{"formula": "In2AlP2As", "sg": "P3m1", "case": "(11-20) surface, 6.2 Å film", "xc": "HSE06@PBE", "E_vac − E_CBM [eV]": 4.4}
{"formula": "MgCdZn2O4", "sg": "Cm", "xc": "MACE-MPA-0 (machine-learned potential)", "volume [Å^3/atom]": 13}
{"formula": "(010) ordered W0.75Mo0.25Si2 surface", "sg": "Cmmm", "case": "11.8 Å thick film", "xc": "PW91", "remark": "doubtful: it includes the strain energy of another functional's geometry", "γ_surf [J m⁻²]": 2.4}
{"formula": "(100) lanthanum copper oxyselenide surface", "sg": "P4/nmm", "case": "6.1 Å thick film", "xc": "PBE+D3", "calculated E_g (direct) [eV]": 1.017, "experimental value": "bulk LaCuOSe (ZrCuSiAs type, P4/nmm): band gap 2.8 eV"}
{"formula": "CaMgTe2", "sg": "P3m1", "case": "neutral Mg self-interstitial, +1.2% biaxial (0001) strain, 36-atom supercell, elemental reference states", "xc": "PBEsol", "formation energy E_f [eV]": 1.1}
{"formula": "CdCl2", "sg": "P-4m2", "case": "sheet, 3 layers", "xc": "PBE0@PBE", "remark": "doubtful: the cell may not be fully relaxed", "calculated E_g (direct) [eV]": 5.344, "experimental value": "bulk CdCl2 (R-3m): band gap 6.4 eV (single crystal, near-normal-incidence reflectance)"}
{"formula": "ScIn2Al3N6", "sg": "P31m", "case": "neutral Al vacancy, 36-atom cell, from the pure elements", "xc": "PBEsol", "formation energy E_f [eV]": 9.0}
{"formula": "YTaO4", "sg": "P21", "case": "N substituting for O (next to 3 O, 2 Ta and 2 Y), 1 in 16", "xc": "MACE-MPA-0 (machine-learned potential)", "substitution energy E_sub [eV]": 4.3}
{"formula": "(11-20) Sn2GeSeTe2 surface", "sg": "P3m1", "case": "6.4 Å thick film", "xc": "LDA", "E_vac − E_CBM [eV]": 4.2}
{"formula": "indium monobismuthide", "case": "thin film exposing the (100) face, ~10 Å thick", "xc": "r2SCAN", "vacuum work function [eV]": 4.1}
{"formula": "AuGaTe2", "sg": "R3m", "xc": "PBE", "unit-cell edge length a [Å]": 4.525, "unit cell dimension c [Å]": 21.56, "ρ [g cm⁻³]": 6.801, "⟨d_NN⟩ [Å]": 2.697, "closest atom–atom distance [Å]": 2.647}
{"formula": "(110) ordered Al0.5In0.5N surface", "sg": "P4/mmm", "case": "8.8 Å thick film", "xc": "PBEsol", "ionisation energy [eV]": 3.9}
{"formula": "ordered Hf0.8Ti0.2S2", "sg": "C2/m", "case": "two-dimensional (2D) nanosheet, layer count 1", "xc": "LDA", "CBM effective mass [m₀]": 0.53}
{"formula": "(0001) hexagonal moly disilicide surface", "case": "4.4 Å thick film", "xc": "SCAN", "remark": "doubtful: it includes the strain energy of another functional's geometry", "γ_surf [J m⁻²]": 2.3}
{"formula": "tetragonal SiS2", "sg": "I-42d", "case": "neutral S interstitial, 24-atom cell, S-rich", "xc": "r2SCAN", "formation energy E_f [eV]": 1.7}
{"formula": "Hf2TiSiO8", "sg": "Pm", "xc": "PBEsol", "calculated band-gap energy [eV]": 3.1}
{"formula": "ZnPS3", "sg": "C2/m", "case": "two-dimensional (2D) nanosheet, layer count 1", "xc": "BLYP+D3", "ionisation energy [eV]": 5.7}
{"formula": "Hg2ZnTe3", "sg": "Imm2", "case": "(010) surface, 13.8 Å film", "xc": "PBE", "ionisation energy [eV]": 5.0}
{"formula": "ordered CoGe0.25Si0.75", "sg": "R3", "xc": "r2SCAN", "unit-cell edge length a [Å]": 6.254, "unit cell dimension c [Å]": 7.713}
{"formula": "(100) CeCo2Si2 surface", "sg": "I4/mmm", "case": "3.9 Å thick film", "xc": "r²SCAN+rVV10", "remark": "doubtful: the gap is so narrow that the bands may be crossed or inverted", "calculated band-gap energy [eV]": 0.1, "experimental value": "bulk CeCo2Si2 (I4/mmm): band gap 0 eV (a metal, no gap)"}
{"formula": "Pb4Hf2Sb2O13", "sg": "Imm2", "xc": "PBEsol", "volume [Å^3/atom]": 14}
{"formula": "sinoite (disilicon dinitride oxide)", "case": "Al at the Si position, 1/12 substitution", "xc": "PET-OMat-S (machine-learned potential)", "remark": "doubtful: the cell isn't fully relaxed", "substitution energy E_sub [eV]": 0.6}
{"formula": "Sc5InN6", "sg": "C2/m", "xc": "MACE-MPA-0+D3(BJ) (machine-learned potential)", "ΔH_f [eV/atom]": -1.7}
{"formula": "(0001) trinickel disulphide surface", "sg": "R32", "case": "9.3 Å thick film", "xc": "r2SCAN", "vacuum work function [eV]": 5.3}